We ran vdW-DF3-opt2 on potassium blue bronze (Mo<sub>10</sub>K<sub>3</sub>O<sub>30</sub>) and found that its unit-cell parameter a is 18.245 Å, its length of lattice vector b is 7.557 Å, its c-axis length is 9.900 Å and its β angle is 117.80 degrees.

When B2 nitinol [No. 221] is calculated with r2SCAN meta-GGA, the unit-cell parameter a is 2.988 Å. As measured, TiNi (Pm-3m) has a = 3.015 Å (B2, 298 K).

When kyawthuite (BiSbO4) [C2/c] is calculated with PBE0, the unit-cell parameter a is 12.043 Å, the length of lattice vector b is 4.899 Å, the c-axis length is 5.537 Å and the β angle is 103.81 degrees. In the lab, BiSbO4 (C2/c) shows b = 4.878 Å (single crystal, single-crystal XRD, on the paper's own axes).

We ran PBE+D3 on TlInP2Se6 [P-1] (remark: D3 may have made this false) and found that its unit-cell parameter a is 6.462 Å, its length of lattice vector b is 7.474 Å, its c-axis length is 12.208 Å, its unit-cell parameter α is 100.14 degrees, its β angle is 93.61 degrees and its angle between the a and b axes is 114.41 degrees.

We ran HSE06+D3 on AgVO2(IO3)2 [Pccn] and found that its unit-cell parameter a is 10.540 Å, its length of lattice vector b is 17.633 Å and its c-axis length is 14.018 Å.

When B31 rhodium germanide is calculated with AM05, the unit-cell parameter a is 5.664 Å, the length of lattice vector b is 3.223 Å and the c-axis length is 6.447 Å. Measurements on it find a = 5.7, b = 3.25, c = 6.48 Å (diffraction, on the paper's own axes).

We ran revTPSS on potassium cyanide [No. 59] and found that its unit-cell parameter a is 4.241 Å, its length of lattice vector b is 6.217 Å and its c-axis length is 5.333 Å. Experimentally, it has a = 4.187 Å (45 K, time-of-flight neutron powder diffraction, on the paper's own axes).

When matlockite-type bismuth oxyiodide is calculated with r²SCAN+D3, the unit-cell parameter a is 3.990 Å and the c-axis length is 9.282 Å. Experiment gives BiOI (P4/nmm) a = 4.018, c = 9.168 Å (tetragonal).

We ran DFT-LDA on HgBaS<sub>2</sub> [No. 26] and found that its unit-cell parameter a is 4.151 Å, its length of lattice vector b is 14.031 Å and its c-axis length is 7.178 Å. As measured, it has a = 4.217, b = 14.409, c = 7.335 Å (296 K, diffraction, on the paper's own axes).

When hauerite (manganese disulfide) is calculated with r²SCAN+D3 (remark: D3 may have made this false), the unit-cell parameter a is 6.010 Å. In the lab, it shows a = 6.095 Å (pyrite).

We ran vdW-DF3-opt2 on Sn<sub>2</sub>ZnSr<sub>2</sub>OS<sub>6</sub> [No. 113] and found that its unit-cell parameter a is 9.656 Å and its c-axis length is 6.313 Å. In experiments on it, a = 9.664, c = 6.33 Å (tetragonal).

When zinc-blende CdS [F-43m] is calculated with rVV10, the unit-cell parameter a is 5.935 Å. In the lab, it shows a = 5.82 Å (zincblende, synthetic).

When Ru2TiGe [Fm-3m] is calculated with OFR2, the unit-cell parameter a is 6.020 Å. When Ru2TiGe (Fm-3m) is measured, a = 6.034 Å (polycrystal, 300 K, powder X-ray diffraction).

When LuCd4O(BO3)3 [Cm] is calculated with RPBE, the unit-cell parameter a is 8.110 Å, the length of lattice vector b is 16.128 Å, the c-axis length is 3.536 Å and the β angle is 100.47 degrees.

When B1 titanium carbide is calculated with r2SCAN meta-GGA, the unit-cell parameter a is 4.335 Å. Experimentally, it has a = 4.327 Å (fcc, X-ray diffraction).

We ran HSE06+D3 on ZnY<sub>2</sub>BaO<sub>5</sub> [No. 62] and found that its unit-cell parameter a is 12.194 Å, its length of lattice vector b is 5.646 Å and its c-axis length is 6.994 Å. In experiments on it, a = 12.337, b = 5.709, c = 7.07 Å (powder X-ray Rietveld refinement, on the paper's own axes).

When zinc phosphorus trisulfide [No. 12] is calculated with HSE06 hybrid DFT, the unit-cell parameter a is 5.981 Å, the length of lattice vector b is 10.361 Å, the c-axis length is 7.563 Å and the β angle is 105.43 degrees. In experiments on Zn2P2S6 (C2/m), a = 5.97 Å (on the paper's own axes).

We ran optB88-vdW on monticellite (calcium magnesium orthosilicate) [No. 62] and found that its unit-cell parameter a is 11.099 Å, its length of lattice vector b is 6.386 Å and its c-axis length is 4.847 Å. Measurements on it find a = 11.11, b = 6.389, c = 4.828 Å (diffraction, on the paper's own axes).

We ran revPBE+D3 on perovskite rubidium manganese fluoride and found that its unit-cell parameter a is 4.316 Å. Experiment gives it a = 4.23 Å (295 K, approximate value).

When tin selenohypodiphosphate [No. 14] is calculated with r²SCAN+D4, the unit-cell parameter a is 6.887 Å, the length of lattice vector b is 7.743 Å, the c-axis length is 11.995 Å and the β angle is 124.33 degrees. Experiment gives Sn2P2Se6 (P21/c) a = 6.808, b = 7.682, c = 11.667 Å (single crystal, 293 K, single-crystal X-ray diffraction, on the paper's own axes).

When AlB2-type TiB2 [P6/mmm] is calculated with RPBE, the unit-cell parameter a is 3.049 Å and the c-axis length is 3.247 Å. In experiments on it, a = 3.03, c = 3.21 Å (AlB2 type).

We ran PBE+D3 on pyrite-type rhodium diselenide and found that its unit-cell parameter a is 6.013 Å. When it is measured, a = 5.964 Å (C2).

When foordite (tin niobate) is calculated with vdW-DF2, the unit-cell parameter a is 17.610 Å, the length of lattice vector b is 4.999 Å, the c-axis length is 5.769 Å and the β angle is 91.89 degrees. When SnNb2O6 (C2/c) is measured, a = 17.12 Å (film, 20 nm, X-ray diffraction, on the paper's own axes).

We ran rVV10 on AuCu3-type In<sub>3</sub>Yb and found that its unit-cell parameter a is 4.681 Å. Experiment gives it a = 4.611 Å (diffraction).